DFT results

Formula, Symmetry, System, Theory, Remark, Result, observed
Al2NP, P3m1, "+2% biaxial strain in the (11-20) plane, other dimensions held", PBE, without LO-TO splitting, top zone-centre optical mode 600 cm⁻¹, -
Al2ScN3, P3m1, -, GW (G₀W₀@PBEsol), -, calculated minimum direct energy gap 4.295 eV, -
Pb2Ti2Ca, P4/nmm, at 8 GPa, PBE, -, density of states within about 0.2 eV of the Fermi energy 1.522 states/eV per atom, -
L1₂-ordered Pt3Ag, -, -, LDA, doubtful, mean magnitude of the group velocity on the Fermi surface 4.164 10⁵ m/s, -
AlTa, P-6m2, -, PET-OMat-S (machine-learned potential), -, lowest zone-centre optic mode frequency (negative when imaginary) 205.8 cm⁻¹, -
AgLiS, F-43m, -, PBE+D3(BJ), -, "C44 18.74 GPa; Hill-averaged Poisson ratio 0.358; speed of sound (longitudinal, polycrystalline) 4.256 km s⁻¹; S-wave velocity of the polycrystalline material 2.003 km s⁻¹; Debye characteristic temperature from elastic data 260.8 K", -
PbMg2SSe2, P-3m1, -, PET-OMAD-S (machine-learned potential), without LO-TO splitting, top zone-centre optical mode 303 cm⁻¹, -
NaGe, Fd-3m, -, PBE, doubtful, density of states within about 0.2 eV of the Fermi energy 0.354 states/eV per atom, -
CuAl, Pm-3m, -, EAM (force field), -, volume 14.0 Å3/atom, CuAl (C2/m): volume 14.03 Å³/atom (diffraction)
HfTi7Si8, Pm, -, rev-vdW-DF2, doubtful: it includes the strain energy of another functional's geometry, formation energy per atom -0.76 eV/atom, -
zinc-blende HfC, -, -, HSE06@PBE, "doubtful: the step to a band edge, which was taken from another method's bands, may not hold here", calculated minimum direct energy gap 0.957 eV, -
VTiGe4, F222, +0.8% uniaxial strain along [100], PBE, -, density of states within about 0.2 eV of the Fermi energy 0.465 states/eV per atom; E(ε) − E(0) 0.490 meV per atom; uniaxial stress σ (positive in tension) 1.396 GPa, -
WSeTe, P-3m1, -, PBE, -, calculated minimum direct energy gap 1.359 eV, -
HfZr3O8, P-42m, -, SevenNet-0+D3(BJ) (machine-learned potential), -, volume 11.4 Å3/atom, -
AuCuSn8, C222, +1% uniaxial strain along [010], PBE, "doubtful: the k-mesh, or the interpolation on it, may be too coarse", unit cell dimension a 6.613 angstrom; unit-cell edge length c 6.513 angstrom; mass per unit volume 7.882 g/cm³; mean NN distance 2.824 angstrom; smallest first-neighbour distance of tin 2.805 angstrom; distance from tin to the furthest atom in its first coordination sphere 3.136 angstrom, -
Al3CuIr, P3m1, -3.6% biaxial strain in the (10-10) plane, PET-MAD-S 1.6 (machine-learned potential), -, volume 14.5 Å3/atom, -